First-principles data

We ran PET-MAD-S 1.6 (machine-learned potential) on ZrTiGeSi3 [C2, #5] (+3.6% uniaxial strain along [001]) and found that its atomic volume is 16.1 Å3/atom.
We ran HSE06+D3(BJ) on HgSbAs [P3m1, #156] (remark: doubtful) and found that its mean magnitude of the group velocity on the Fermi surface is 9.580 10⁵ m/s.
We ran HSE06+D3 on C4H7BrINS2 [Cc, #9] (-1.5% uniaxial strain along [100]) and found that its theoretical E_gap is 3.66 eV.
We ran BEEF-vdW on VAu2 [Immm, #71] (remark: not the ground state; doubtful: it relaxed to a cell whose proportions differ from the given one's by over 8%) and found that its atomic volume is 17.4 Å3/atom. Measurements on VAu2 (Cmcm) find a volume of 15.93 Å³/atom (diffraction).
When In8Pb2AsP3 [Pm, #6] is calculated with PBEsol, the atomic volume is 24.5 Å3/atom.
When Ca2TeSe2 [I4/mmm, #139] is calculated with WC (remark: doubtful: it includes the strain energy of another functional's geometry), the enthalpy of formation is -1.44 eV/atom.
When Pt2In [P63/mmc, #194] (-1% biaxial strain in the (0001) plane) is calculated with PBEsol, the theoretical E_gap is 0.00 eV.
When Hf2Sn3S4Se6 [P3m1, #156] is calculated with r2SCAN+D3(BJ), the enthalpy of formation is -0.97 eV/atom.
When Pt2Al [Pmma, #51] (-1% biaxial strain in the (100) plane) is calculated with MEAM (force field), the atomic volume is 14.3 Å3/atom.
We ran TM on W3Pt [Pm-3n, #223] (+2% biaxial strain in the (001) plane) and found that its theoretical E_gap is 0.00 eV.
We ran r2SCANh on HfMnO4 [P21/c, #14] and found that its net magnetic moment μ is 0.00 Bohr magnetons per atom.
When AsSF [P21, #4] is calculated with AFQMC, the cohesive energy is 3.301 eV/atom.